Computed values

| Compound | Symmetry | Case | Method | Remark | Result | measured |
|---|---|---|---|---|---|---|
| TaW2B4 | Immm | - | SevenNet-l3i5 (machine-learned potential) | without LO-TO splitting | highest zone-center phonon 704 cm⁻¹ | - |
| titanium iridium germanide TiIrGe | P$\bar{6}$m2, No. 187 | - | DFT-r2SCAN | - | volume 15.0 Å³ per atom | - |
| La2TiN2Te2 | I4/mmm | - | DFT-PBEsol | - | volume 20.4 Å³ per atom | - |
| Y$_4$C$_2$Te | R$\bar{3}$m, No. 166 | (11$\bar{2}$0)-oriented surface, 9.2 Å thick film | DFT-r2SCAN | - | work function 3.18 eV | - |
| iron orthovanadate | I$\bar{4}$m2, No. 119 | - | DFT-r2SCAN | - | largest spin moment on one atom 3.793 μB | FeVO4 (P-1): ordered moment = 4.51 μB (for Fe, the largest of three sites, along the ellipse's major axis, at 2 K, by neutron diffraction) |
| Fe-Pd-Ni compound Fe$_2$PdNi$_6$ | C2/m, No. 12 | (001)-oriented surface, 21.4 Å thick film | PBEsol+DMFT | - | largest lasting moment of a d shell in the paramagnet 2.618 μB; largest instantaneous moment of a d shell 2.801 μB | - |
| Sc$_4$Ge$_2$O | I4/mmm, No. 139 | (100)-oriented surface, 6.2 Å thick film | DFT-PBEsol | - | work function 3.44 eV | - |
| SiSn | Pmna, No. 53 | - | DFT-r2SCAN | - | calculated band gap 0.00 eV | - |
| yttrium silver selenide Y$_2$AgSe | Cmcm, No. 63 | (001)-oriented surface, 6.2 Å thick film | DFT-PBEsol | - | work function 3.11 eV | - |
| Ru-Co-Ag compound RuCoAg$_2$ | P$\bar{3}$m1, No. 164 | - | DFT-PBEsol | - | formation energy 0.42 eV per atom | - |
| titanium palladium nitride Ti$_2$PdN | P6$_3$/mmc, No. 194 | (11$\bar{2}$0)-oriented surface, 7.4 Å thick film | DFT-HSE06 | - | density of states within about 0.2 eV of the Fermi level 0.536 states/eV per atom | - |
| Ca-Pd compound Ca$_5$Pd$_2$ | C2/c, No. 15 | (001)-oriented surface, 7.6 Å thick film | DFT-HSE06 | doubtful: it includes the strain energy of another functional's geometry | surface energy 0.67 J/m² | - |
| Rb2NaCrF6 | Fm-3m | Sr substituting for Rb, 1 in 6 | DFT-HSE06 | - | calculated widest gap near the Fermi level 3.331 eV; calculated gap between filled and empty levels 0.000 eV; net spin moment of the cell 10 μB; largest spin moment on one atom 2.987 μB | - |
| YCuSTe | P2$_1$/c, No. 14 | (010)-oriented surface, 11.0 Å thick film | DFT-r2SCAN | - | surface energy 0.83 J/m² | - |
| Ir-Rh-Co compound Ir$_5$RhCo$_8$ | C2, No. 5 | - | DFT-HSE06 | - | magnetic moment 1.32 μB per atom | - |
| Heusler VCo$_2$Ga | - | Ir$_{Co}$ center, 25% Ir substitution | SCAN | - | density of states within about 0.4 eV of the Fermi level 0.344 states/eV per atom; net spin moment of the cell 4 μB; largest spin moment on one atom 1.502 μB | - |